TaV2S6 in R-3, rhombohedral by rVV10 → near-Fermi-level density of states (DOS, window half-width ≈ 0.2 eV) 0.590 states/eV per atom, spin polarization near the Fermi level 39.48 %, highest spin magnetic moment among all atomic sites 1.025 μB
BaCu2P4 in Fddd, on the lattice of BaAu2P4 by r²SCAN+rVV10 → theoretical energy gap 0.30 eV
Heusler MnCu2Sb by DFT-PBEsol → lowest Γ-point phonon frequency excluding acoustic modes (imaginary reported as negative) 115.5 cm⁻¹
Ba6SnS8 in Fm-3m, cubic by PET-MAD-S 1.6 (machine-learned potential) → longitudinal sound speed in the polycrystalline material 4.326 km/s, transverse elastic wave velocity in the polycrystal 2.459 km/s, Debye characteristic temperature from elastic data 252.4 K
Cd3Hg2Te5 in Imm2 by r²SCAN+D3(BJ)-ATM → ΔEf -0.39 eV per atom
FeO2 in P42nm, tetragonal, -0.8% uniaxial strain along [100] by DFT-r2SCAN → volume per atom 8.8 A^3/atom; vs lab value: unstrained FeO2 (P1): volume 14.21 Å³/atom (diffraction)
Cu2ZnSiS4 in Pmn21 by GW (G0W0@r²SCAN) → theoretical smallest valence-to-conduction band gap at the same k-point 2.276 eV; vs lab value: smallest direct gap 3.48 eV (wurtz-stannite, single crystal, E parallel to c, extrapolated to 0 K, piezoreflectance)
NbMo7C4 in P3m1, trigonal by PET-MAD-S 1.6 (machine-learned potential) → volume per atom 12.7 A^3/atom
TaNb3Ni2 in Fmm2, on the lattice of TaW3Ni2 by BEEF-vdW → near-Fermi-level density of states (DOS, window half-width ≈ 0.2 eV) 1.129 states/eV per atom
Ti3Mo2Si2C7 in R3m, rhombohedral by DFT-r2SCAN → volume per atom 12.2 A^3/atom
WTaSi2C4 in P3m1, trigonal by DFT-HSE06 → ΔEf 0.13 eV per atom
ZnTi in P-6m2, hexagonal by optB88-vdW → volume per atom 16.2 A^3/atom
Pt3Pd in Cmmm, orthorhombic by DFT-PBEsol → near-Fermi-level density of states (DOS, window half-width ≈ 0.2 eV) 1.831 states/eV per atom, mean Fermi velocity ⟨vF⟩ 3.304 10⁵ m/s, ħω_p (directional average) 7.776 eV, mean ρ0 × λ over crystal directions 4.020 10⁻¹⁶ Ω m²
AgAl3 in C2/c, monoclinic, on the lattice of CuAl3 by DFT-r2SCAN → near-Fermi-level density of states (DOS, window half-width ≈ 0.2 eV) 0.330 states/eV per atom
B2 CoZr in Pm-3m, cubic by AM05 (remark: not the ground state) → volume per atom 15.5 A^3/atom; vs lab value: volume 16.29 Å³/atom (diffraction)
Ba4SbTe2Cl in I4/mmm, tetragonal by mBEEF (remark: doubtful) → CBM effective mass 0.43 m_0
BaSr2AlO in P4/mmm, tetragonal by SOGGA → volume per atom 28.0 A^3/atom
Sn2SSeTe2 in P3m1, trigonal, -1% biaxial strain in the (0001) plane by HSEsol → near-Fermi-level density of states (DOS, window half-width ≈ 0.2 eV) 0.140 states/eV per atom
ferroelectric orthorhombic HfO2, -1.5% uniaxial strain along [001] by evGW0@r²SCAN → theoretical smallest valence-to-conduction band gap at the same k-point 6.708 eV; vs lab value: unstrained HfO2 (phase not stated): smallest direct gap 5.9 eV
Sn6SSe3Te2 in Pmm2, orthorhombic by DFT-r2SCAN → volume per atom 29.0 A^3/atom
MnCu2SnTe3Se in Cm, monoclinic by DFT-HSE06 → ΔEf -0.42 eV per atom
Hg2SnGeP4 in I-4, tetragonal, on the lattice of Hg2SnSiP4 by r²SCANh → theoretical smallest valence-to-conduction band gap at the same k-point 0.860 eV
AlB4P5 in R3m, rhombohedral by DFT-HSE06 (remark: doubtful) → theoretical smallest valence-to-conduction band gap at the same k-point 2.040 eV
HfTiPdCu in P4mm by DFT-PBEsol → volume per atom 15.7 A^3/atom
InB4P4Sb in I-4 by HLE17 → theoretical smallest valence-to-conduction band gap at the same k-point 2.106 eV
Pt2InZn in Pmmm by DFT-PBEsol → ΔEf -0.46 eV per atom
AcScSeO6 in P312 by HSE12+SOC → theoretical energy gap 4.46 eV
La4Mg3Ga in R-3m, at 1 GPa by DFT-r2SCAN → near-Fermi-level density of states (DOS, window half-width ≈ 0.2 eV) 1.011 states/eV per atom
YLiSTe in R-3m by DFT-PBEsol → hole eff. mass (directional harmonic avg.) 0.671 m_0, Hill shear modulus 19.83 GPa, E_Hill 52.48 GPa, C11 73.30 GPa, C12 44.12 GPa
Ti2Hg in I4/mmm, tetragonal by DFT-PBEsol → theoretical energy gap 0.00 eV
YGaAl3N5 in Imm2, orthorhombic, +1.5% biaxial strain in the (100) plane by DFT-HSE06 → theoretical energy gap 3.09 eV
HfTaInAl in P4mm, tetragonal by DFT-r2SCAN → electron-phonon resistivity at 300 K 17.0 μΩ-cm